Simulation summary

* Hf₂ZrNb₂N₅ (No. 71), under biaxial strain of +2.25% in the (001) plane: PBEsol lattice parameter a 3.219 Å, length of lattice vector b 4.552 Å, unit-cell edge length c 15.53 Å, D_calc 10.28 g/cm³, mean nearest-neighbour distance 2.222 Å, d_min(N–first shell) 2.203 Å
* Cu₂Cd₂N (No. 123): PBEsol (remark: doubtful: it relaxed to a cell whose proportions differ from the given one's by over 8%) average volume per atom 14.8 Å^3/atom
* MgHg4Se3Te2 (R3m): PBE+D4 (remark: doubtful: it includes the strain energy of another functional's geometry) E_form -0.30 eV atom⁻¹
* GeSi5N8 (I-4), +0.8% biaxial strain in the (001) plane: GFN1-xTB (tight binding) E_strained − E_unstrained 1.248 meV atom⁻¹, average in-plane stress (σxx + σyy)/2 (tensile > 0) 2.349 GPa
* NiMo₂ (No. 139): r²SCAN average volume per atom 14.2 Å^3/atom
* MoS₂, 2D sheet: non-SCC DFTB+LJ (tight binding) theoretical minimum direct band gap 1.630 eV
* Cs₂HgSe (No. 225): PET-OMAD-S+D3(BJ) (machine-learned potential) Voigt–Reuss–Hill shear modulus 9.89 GPa, VRH-averaged elastic modulus E 25.66 GPa, stiffness matrix element C11 26.37 GPa, stiffness matrix element C12 18.45 GPa, stiffness matrix element C44 17.93 GPa, νH 0.297
* ordered Ge₀.₅Sn₀.₅HfO₃ (No. 123), at a pressure of 2 GPa: LDA average volume per atom 13.2 Å^3/atom
* GeSi₂N₄ (No. 160), uniaxial strain ∥ [0001]: +1.5%: PET-OMat-S (machine-learned potential) E_strained − E_unstrained 3.796 meV atom⁻¹, σ (uniaxial, tension positive) 9.009 GPa
* LiNbO₃ (No. 38): MACE-MPA-0 (machine-learned potential) average volume per atom 13.1 Å^3/atom [observed: LiNbO3 (R3c): volume 10.62 Å³/atom (300 K, diffraction)]
* InGaAlAs3 (P3m1): PBEsol E_form -0.29 eV atom⁻¹
* ordered BeZn₀.₅Cd₀.₅O₂ (No. 6), uniaxial strain ∥ [100]: -0.5%: PBEsol average volume per atom 9.7 Å^3/atom
* PbSe, 2D sheet: PBE theoretical Eg 1.41 eV
* ordered GaP₀.₅As₀.₅ (No. 115), fixed Al₂PAs cell: HSE06 theoretical Eg 1.75 eV [observed: unstrained GaP0.5As0.5 (alloy, F-43m): band gap 2.05 eV]
* PdCo₂Ni (No. 11): PET-OMat-S (machine-learned potential) average volume per atom 12.1 Å^3/atom
* ordered Ba₀.₅Sr₀.₅Hf₀.₅Zr₀.₅O₃ (No. 216): MACE-MPA-0 (machine-learned potential) average volume per atom 14.8 Å^3/atom
* ordered Cd₀.₂₅Zn₀.₇₅Se₀.₅Te₀.₅ (No. 6), under biaxial strain of -2.4% in the (001) plane: r²SCAN E_strained − E_unstrained 9.764 meV atom⁻¹, average in-plane stress (σxx + σyy)/2 (tensile > 0) -2.310 GPa
* SnCSi₂O₈ (No. 71): PBE effective mass of electrons 0.32 m₀
* Cu₂NiTi₃S₈ (No. 166), under biaxial strain of +1.6% in the (0001) plane: LDA magnetic moment 0.00 Bohr magnetons per atom
* CaSeO₄ (No. 216): revPBE+D3(BJ) (remark: without LO-TO splitting) highest Γ-point phonon frequency 841 cm^-1
* HgO (No. 154), under biaxial strain of +1.5% in the (0001) plane: GW (G0W0 from PBE) theoretical minimum direct band gap 2.310 eV
* ScAgZr₂O₆ (No. 121), fixed ScAgTi₂O₆ cell: PBEsol (remark: doubtful) mh* (harmonic average over directions) 1.691 m₀
* MgO: r²SCAN theoretical minimum direct band gap 5.622 eV [observed: band gap 7.67 eV (rocksalt, direct)]
* Sr2CdInBi4 (I-4m2): PET-OMAD-S (machine-learned potential) bulk modulus K 35 GPa
* HfSTe (No. 156), uniaxial strain ∥ [112̄0]: +1%: PBE+D3(BJ) density of states within about 0.2 eV of the Fermi energy 0.209 states/eV per atom, mean Fermi velocity ⟨vF⟩ 3.766 10⁵ m/s, E_strained − E_unstrained 0.578 meV atom⁻¹, σ (uniaxial, tension positive) 0.896 GPa
* PtCo₃Ge₂Si₂ (No. 6), at a pressure of 6 GPa: LDA (remark: doubtful: the average over energy may be far from the value at the Fermi level itself, and can even change the other way) density of states within about 0.2 eV of the Fermi energy 0.384 states/eV per atom
* Y2GaAlO6 (R3): SevenNet-0+D3(BJ) (machine-learned potential) stiffness matrix element C44 78.37 GPa, νH 0.274, vL (polycrystal) 6.649 km/s, vt (polycrystal) 3.709 km/s, Debye temperature ΘD from the average sound velocity 556.8 K
* GeBiSbTe₄ (No. 160), +1.6% strain along [11̄00], no Poisson relaxation: LDA theoretical Eg 0.00 eV [observed: unstrained GeBiSbTe4 (trigonal, R-3m): band gap 0.2 eV]
* 4H-Ge, under biaxial strain of -4.5% in the (0001) plane: rSCAN (remark: doubtful: so small a gap may close between the k-points) theoretical Eg 0.09 eV
* nitratine (NaNO₃): PBEsol Voigt–Reuss–Hill shear modulus 13.84 GPa, VRH-averaged elastic modulus E 35.78 GPa, νH 0.292, vL (polycrystal) 4.556 km/s, vt (polycrystal) 2.467 km/s, Debye temperature ΘD from the average sound velocity 354.0 K [observed: shear modulus 12 GPa (nitratine, single crystal, 298 K, isotropic average), longitudinal speed of sound 5.31 km/s (298 K)]
* gamma-TiH (P42/mmc): optB86b-vdW density of states within about 0.2 eV of the Fermi energy 0.607 states/eV per atom, mean Fermi velocity ⟨vF⟩ 2.408 10⁵ m/s
* Pb4SSeTe2 (Pmm2), +0.8% biaxial strain in the (001) plane: r²SCAN (remark: doubtful: the result may have an error that comes from the set-up or the analysis) effective mass of electrons 0.19 m₀